Calculated properties

At the TPSS level, rhombohedral AlGaO₃ (No. 160) (+1% isotropic strain within the (0001) plane) shows an average volume per atom of 10.0 Å3/atom. According to PBEsol, monoclinic CrFeSi₂ (No. 4) has a shortest Si–neighbor distance in the first coordination shell of 2.233 Å and a longest center-to-vertex distance in the Si coordination polyhedron of 2.870 Å. At the r2SCAN+SOC level, orthorhombic SnHfSrBaO₆ (No. 47) ([010] axis strained uniaxially by -1.6%) shows a strain energy E_s of 2.904 meV/atom and a σ_uniaxial (tensile > 0) of -4.170 GPa. According to PET-MAD-S 1.6 (machine-learned potential), wurtzite AlAs (P63mc) has a frequency of the lowest Γ-point optical mode (negative values denote imaginary frequencies) of 77.03 cm-1. According to PBEsol, tetragonal TiBa₃O₅ (No. 140) (remark: doubtful) has a direction-averaged hole mass m_h (harmonic mean) of 1.307 m_0. According to PET-OMAD-S (machine-learned potential), A15 Mo3Si (Pm-3n) has an average volume per atom of 14.3 Å3/atom. As measured, it has a volume of 14.61 Å³/atom (diffraction). According to HSE06, a sheet of CoBr2 has an ionization potential of 7.06 eV. According to LDA, orthorhombic ReTa (No. 65) has an average volume per atom of 15.6 Å3/atom. According to GLLB-SC, orthorhombic ordered Ga₀.₇₅Al₀.₂₅P (No. 25) (strained +1.12% in shear between [100] and [010]) (remark: doubtful: the k-points may have missed a band edge, or a crossing of bands) has a computed bandgap energy of 2.57 eV. According to RPBE, CuAu-type In₀.₅Ga₀.₅P (+3% isotropic strain within the (001) plane) has a computed lowest direct bandgap of 0.697 eV. As measured, unstrained In0.5Ga0.5P (alloy, F-43m) has a band gap of 1.9 eV (295 K). At the r2SCAN level, AlTi₂C MAX phase (under 12 GPa pressure) shows a frequency of the lowest Γ-point optical mode (negative values denote imaginary frequencies) of 111.5 cm-1. At the r2SCAN level, B2 AlNi (Pm-3m) shows a lattice parameter a of 2.862 Å, a density of 6.071 g/cm^3 and a mean nearest-neighbour (NN) spacing of 2.478 Å. In experiments on it, a = 2.88 Å (B2, kappa-iii precipitate in cast nickel-aluminium bronze) and the density is 5.9 g/cm³ (298 K). At the PBE level, TiCoCuPt (P4mm) shows a computed bandgap energy of 0.00 eV. At the MACE-MPA-0 (machine-learned potential) level, Li2SrNb2O7 (I4/mmm) (-1.5% biaxial strain in the (001) plane) shows an average volume per atom of 12.3 Å3/atom. When unstrained Li2SrNb2O7 (I4/mmm) is measured, the volume is 11.76 Å³/atom (diffraction). At the PBEsol level, In2Ga5N7 (I-4m2) (-1.6% biaxial strain in the (001) plane) shows a (001) out-of-plane strain of 1.775 %. At the r2SCAN+rVV10 level, trigonal Hf₄S₂Se₃Te₃ (No. 156) shows a density of 7.284 g/cm^3, a mean nearest-neighbour (NN) spacing of 2.696 Å, a lattice parameter a of 3.707 Å, a lattice parameter c of 26.78 Å and a mean distance between the Hf site and its first-shell neighbors of 2.711 Å. At the PBE level, cubic TaBiBa₂O₆ (No. 225) shows a ΔE_f of -2.53 eV per atom. According to LDA (VWN), tetragonal HgBr (No. 139) (+1.6% strain along the [100] axis, no transverse cell relaxation) has a computed lowest direct bandgap of 2.469 eV. At the PBEsol level, monoclinic ordered Sc₀.₅Al₀.₅N (No. 12) (+0.8% isotropic strain within the (010) plane) shows a longest center-to-vertex distance in the N coordination polyhedron of 2.266 Å and a (010) out-of-plane strain of -0.324 %. At the HSE06 level, monoclinic CrLiS₂ (No. 12) (+1.6% (001) biaxial strain, out-of-plane dimension fixed) shows a largest atomic spin magnetic moment of 2.996 μB. In experiments on unstrained CrLiS2 (phase not stated), the ordered moment is 2.26 μB (for Cr, 4.2 K). According to GFN1-xTB (tight binding), 2H-WSe2 (P63/mmc) (+1% biaxial strain in the (0001) plane) has an average volume per atom of 19.2 Å3/atom. As measured, unstrained WSe2 (P63/mmc) has a volume of 20.26 Å³/atom (diffraction). According to SevenNet-0 (machine-learned potential), Mn6SnGeC2 (P4/mmm) (+2% uniaxial strain along [001]) has a strain energy E_s of 2.819 meV/atom and a σ_uniaxial (tensile > 0) of 3.880 GPa. At the SevenNet-0 (machine-learned potential) level, monoclinic La₄O₄SSe (No. 10) shows a frequency of the lowest Γ-point optical mode (negative values denote imaginary frequencies) of 82.73 cm-1. According to SevenNet-l3i5+D3(BJ) (machine-learned potential), BiScAl2O6 (I-42m) has a frequency of the lowest Γ-point optical mode (negative values denote imaginary frequencies) of -209.4 cm-1. According to PBEsol, tetragonal GaSb (No. 123) (at the lattice parameters of AlSb) (remark: without LO-TO splitting) has a highest Γ-point phonon frequency of 120 cm-1. In experiments on unstrained GaSb (zinc blende, F-43m), the highest zone-centre phonon is 225.6 cm⁻¹ (Raman scattering). At the PET-OMat-S (machine-learned potential) level, hcp Ag (P63/mmc) (remark: without LO-TO splitting) shows a highest Γ-point phonon frequency of 158 cm-1. According to PBE, ZrWC2 (P-6m2) has a frequency of the lowest Γ-point optical mode (negative values denote imaginary frequencies) of 160.1 cm-1. According to rev-vdW-DF2, rhombohedral HfSiC₂ (No. 160) (+1% isotropic strain within the (0001) plane) has a strain energy E_s of 2.628 meV/atom and a mean in-plane stress (negative in compression) of 3.130 GPa. According to PBE+rVV10L, orthorhombic CuSn₂CdO₄ (No. 25) (under 6 GPa pressure) has an electronic density of states near the Fermi level (within about 0.2 eV) of 0.495 states/eV per atom. At the revTPSS level, tetragonal SnPbSTe (No. 123) (under 2 GPa pressure) shows an average volume per atom of 28.5 Å3/atom. At the PBE level, monoclinic In₃P₂As (No. 9) ([001] axis strained uniaxially by -0.5%) shows a computed lowest direct bandgap of 0.298 eV. According to PBEsol, tetragonal NbTiSr₂O₆ (No. 123) ([110] axis strained uniaxially by +0.8%) has an average volume per atom of 12.5 Å3/atom.